According to HSE06+D3, hydrogen iodide [Cmc2₁, #36] has a computed band gap of 4.16 eV. At the r2SCAN level, KAg6F3 [R-3m] shows a density of 6.87 g/cm³, an energy above competing phases of 50 meV/atom, a cohesive energy of 3.12 eV/atom and a states at Fermi level of 0.14 per eV per atom. According to a learned potential, which relaxed it where DFT didn't, MnAuSn [P6₃mc, #186] has a volume, as a learned potential alone relaxes it of 20.38 Å³ per atom, a formation energy, as a learned potential alone relaxes it of -0.097 eV per atom and an energy above rivals, as a learned potential alone relaxes it of 121 meV per atom. According to r²SCAN+U, MnO [P-6m2] has a net magnetic moment of 0.00 μB/atom. At the r²SCAN+rVV10 level, LuHS₂ [Cmc2₁, #36] shows a net magnetic moment of 0.00 μB/atom. According to r²SCAN0, Be₄(BO₄)(PO₄) [R3, #146] has a formation energy of -2.82 eV/atom. At the r2SCAN level, SrBeSiO₄ [P6₃, #173] shows a computed least direct gap of 5.18 eV. At the r2SCAN level, NaLiEr2Te4 [R-3m] shows a density of 6.10 g/cm³ and an energy above competing phases of 1 meV/atom. At the PBE level, TbPtSi [P6₃/mmc, #194] shows a density of 10.43 g/cm³, an energy above competing phases of 42 meV/atom and a states at Fermi level of 0.85 per eV per atom. At the PBE level, Cs₂PoO₃ [P-3, #147] shows a density of 5.05 g/cm³ and a cohesive energy of 3.50 eV/atom. At the r2SCAN level, Ba₂Mn₂CoAs₂O₂ [I4/mmm, #139] shows a largest atomic moment of 3.96 μB, a magnetisation of 0.00 T and a lead of parallel spins over the best other order of -241 meV per magnetic atom. At the r2SCAN level, LiCaFeF₆ [P4₂/m, #84] shows a computed band gap of 2.72 eV. According to HSE06, Th₂TaReN₆ [P2₁/c, #14] has a computed band gap of 0.00 eV. According to r²SCAN+rVV10, niobium dioxide chloride [I4, #79] (spin polarisation off) has a formation energy of -2.43 eV/atom. At the r2SCAN level, Y₂NiAs₂ [P6₃/mmc, #194] shows a volume of 20.6 Å³/atom. At the an optimally tuned hybrid (PBE-based) level, cubic K2SiF6 [Fm-3m] shows a computed excess of the least direct gap over the band gap, by the optimally tuned hybrid of 0.00 eV, a tuned share of exact exchange at short range of 49.7 % and a spread of the Wannier function that it's tuned on of 3.37 Å². According to r2SCAN, Th₃NbSn₄Ge [P-31m, #162] has a volume of 25.9 Å³/atom. At the PBE level, trigonal tellurium [P3₂21, #154] shows a net magnetic moment of 0.00 μB/atom. At the r²SCAN+rVV10 level, MnRh₂Se₄ [Fd-3m, #227] shows a formation energy of -0.62 eV/atom. At the r2SCAN level, ThSnI6 [P-31c] shows a volume of 45.3 Å³/atom. At the PBE level, LuBiO4 [C2/c] shows a shear modulus of 51 GPa and a Young's modulus of 135 GPa. At the G₀W₀@r²SCAN level, beta-LiAsSe₂ shows a least direct gap by G0W0 from r2SCAN of 1.37 eV and an excess of the least direct gap over the band gap by G0W0 from r2SCAN of 0.07 eV. In experiments on LiAsSe2 (Cc), the band gap is 1.11 eV (powder). At the an optimally tuned hybrid (PBE-based) level, RaSr₂TeO₆ [R3m, #160] shows a tuned share of exact exchange at short range of 25.7 % and a spread of the Wannier function that it's tuned on of 1.70 Å². At the HSEsol level, paraelectric SbSI [Pnma] shows a net magnetic moment of 0.00 μB/atom.